Calculated properties

Sr2LuTaO6 (C2/m)
functional: DFT (r2SCAN)
net magnetic moment μ: 0.00 μ_B/atom

monoclinic NaRbSe$_3$V (C2/c, no. 15)
functional: r2SCAN+rVV10
mean atomic volume: 28.0 Å³ per atom

cubic Be$_2$Zr (Fd$\bar{3}$m, no. 227)
functional: DFT (r2SCAN)
formation energy: -0.11 eV/atom

CsScBr3 (P63/mmc)
functional: r2SCAN+rVV10
calculated density: 4.31 g cm⁻³
E$_{compound}$ − E$_{competing}$ phases: -5 meV per atom
cohesive energy: 3.83 eV/atom

tetragonal AuCsI$_2$ (I$\bar{4}$2m, no. 121)
functional: r2SCAN+rVV10
modulus of elasticity in shear: 5 GPa
Young's modulus: 13 GPa

orthorhombic Bi$_2$O$_3$ (Pmn2$_1$, no. 31)
functional: r2SCAN+rVV10
calculated density: 8.35 g cm⁻³
cohesive energy: 4.00 eV/atom
measured: Bi2O3 (P21/c): cohesive energy = 1735.6 kJ/mol (298 K, enthalpy of atomisation at 298.15 K); Bi2O3 (α, P21/c): density = 9.2 g/cm³ (directly measured density)

LaZr6S8 (R-3)
functional: DFT-PBE
net magnetic moment μ: 0.00 μ_B/atom

triclinic CoIrNi$_5$ (P1, no. 1)
functional: PBEsol+DMFT at 600 K with a fixed double counting, paramagnetic
DMFT gap in the paramagnetic phase: 0.0 eV
m*/m$_{band}$ (DMFT): 1.9
linear specific-heat coefficient γ (DMFT, per f.u.): 74.3 mJ/(mol K²)
largest DMFT instantaneous local moment m$_{inst}$ along the spin quantisation axis: 1.67 Bohr magnetons
largest long-lived local moment along one axis in paramagnetic DMFT: 1.0 Bohr magnetons

Tl9LaTe6 (I4/m)
functional: r2SCAN+rVV10
formation energy: -0.60 eV/atom

trigonal CrO$_6$SmTe (P$\bar{3}$1c, no. 163)
functional: a test of r2SCAN+U's magnetic order (no splitting calculated)
mean altermagnetic spin-splitting energy calculated with the HSE06 hybrid functional: 0.000 eV

monoclinic As$_2$Cd$_3$O$_8$ (C2, no. 5)
functional: DFT (r2SCAN)
calculated minimum direct band gap: 2.39 eV

tetragonal LiMnSi$_2$Th (P4$_2$/mmc, no. 131)
functional: DFT (r2SCAN)
calculated bandgap energy: 0.00 eV

monoclinic AlGaLa$_2$O$_6$ (P2$_1$/c, no. 14)
functional: hybrid DFT (HSE06)
calculated minimum direct band gap: 5.55 eV

monoclinic Ca$_2$O$_4$Zr (P2$_1$/c, no. 14)
functional: DFT (r2SCAN)
calculated density: 3.96 g cm⁻³
E$_{compound}$ − E$_{competing}$ phases: 49 meV per atom
cohesive energy: 6.48 eV/atom

rhombohedral Cu$_4$La$_{13}$Mg$_4$Sm$_3$ (R3m, no. 160)
functional: the Hubbard-I limit (on PBEsol, with multiplets scaled to measurement)
unoccupied 4f state energy measured from the Fermi energy: 0.64 eV
Hubbard-I lanthanide valency: 3

CuMn2F6 (P21/c)
functional: DFT (r2SCAN)
calculated bandgap energy: 0.24 eV

CsCuScSe3 (Cmcm)
functional: r2SCAN+rVV10
formation energy: -1.32 eV/atom

monoclinic FGaO$_4$S (Cm, no. 8)
functional: DFT (r2SCAN)
electronic part of the relative permittivity (ε$_{el}$): 2.49

hexagonal GePtTh (P6$_3$/mmc, no. 194)
functional: DFT (r2SCAN)
calculated density: 12.65 g cm⁻³
cohesive energy: 6.36 eV/atom
DOS(E$_F$): 0.42 per eV per atom

triclinic FeI$_4$Rb$_2$ (P$\bar{1}$, no. 2)
functional: r2SCAN+U
maximum atomic magnetic moment μ$_{max}$: 3.59 Bohr magnetons
J$_s$: 0.00 T
energy of the lowest non-ferromagnetic order relative to the ferromagnetic state: -1 meV per magnetic atom

monoclinic BaO$_7$S$_2$ (P2/c, no. 13)
functional: hybrid DFT (HSE06)
net magnetic moment μ: 0.00 μ_B/atom

orthorhombic AgF$_2$Rb (Cmcm, no. 63)
functional: DFT (r2SCAN)
mean atomic volume: 18.9 Å³ per atom

NbMo2O6 (P42/mnm)
functional: DFT-PBEsol
net magnetic moment μ: 0.00 μ_B/atom

orthorhombic BaOS$_2$Si (P2$_1$2$_1$2$_1$, no. 19)
functional: r2SCAN+rVV10
formation energy: -2.25 eV/atom

orthorhombic KNaO (Cmcm, no. 63)
functional: r2SCAN+rVV10
calculated density: 2.38 g cm⁻³
E$_{compound}$ − E$_{competing}$ phases: 202 meV per atom
cohesive energy: 2.74 eV/atom

CrB-type GeSr (Cmcm, no. 63)
functional: DFT (r2SCAN)
calculated density: 4.62 g cm⁻³
cohesive energy: 3.56 eV/atom
DOS(E$_F$): 0.26 per eV per atom

rhombohedral Mn$_2$O$_{12}$S$_3$ (R3, no. 146)
functional: r2SCAN+rVV10
calculated density: 3.16 g cm⁻³
cohesive energy: 4.54 eV/atom
measured: Mn2O12S3 (phase not stated): density = 3.24 g/cm³ (288 K)

rhombohedral CdF$_3$Li (R3c, no. 161)
functional: DFT (r2SCAN)
formation energy: -2.72 eV/atom

tetragonal InS$_2$Tl (I$\bar{4}$2d, no. 122)
functional: r2SCANh
mean atomic volume: 28.5 Å³ per atom
measured: InS2Tl (P63/mmc): volume = 23.43 Å³/atom (diffraction)

orthorhombic Ir$_6$Mn$_6$Tc (Cmcm, no. 63)
functional: DFT (r2SCAN)
calculated density: 14.41 g cm⁻³
E$_{compound}$ − E$_{competing}$ phases: 128 meV per atom
cohesive energy: 5.58 eV/atom
DOS(E$_F$): 0.56 per eV per atom

tetragonal CuPd$_2$Zn (P4/mmm, no. 123), no spin
functional: DFT (r2SCAN)
modulus of elasticity in shear: 60 GPa
Young's modulus: 160 GPa

LiSbO2 (C2/c)
functional: DFT (r2SCAN)
r2SCAN-calculated ε$_{inf}$: 3.94